crystal, symmetry, system, method, volume [Å³/atom], measured
SrCuSeF, P4/nmm, +2% uniaxial strain along [110], HISS, 18, unstrained SrCuSeF (P4/nmm): volume 18.25 Å³/atom (diffraction)
Ga2TeSe, Pm, -, optB88-vdW, 28, -
Ir₂Si, "Fm-3m, No. 225", -, LDA, 14, -
β-plumbic oxide, "P4₂/mnm, No. 136", -, vdW-DF3-opt1, 14, volume 13.87 Å³/atom (diffraction)
GaAgSc, "P-6m2, No. 187", -, BLYP, 20, -
ZrTeSe₂S₂, "P-1, No. 2", -, PET-MAD-S 1.6+D3(BJ) (machine-learned potential), 25, -
CaAl2Si2-type Cd₂BaAs₂, -, pressurized to 2 GPa, PET-OMat-S (machine-learned potential), 27, -
InAl4P5, Cm, -, PBEsol+D3(BJ), 21, -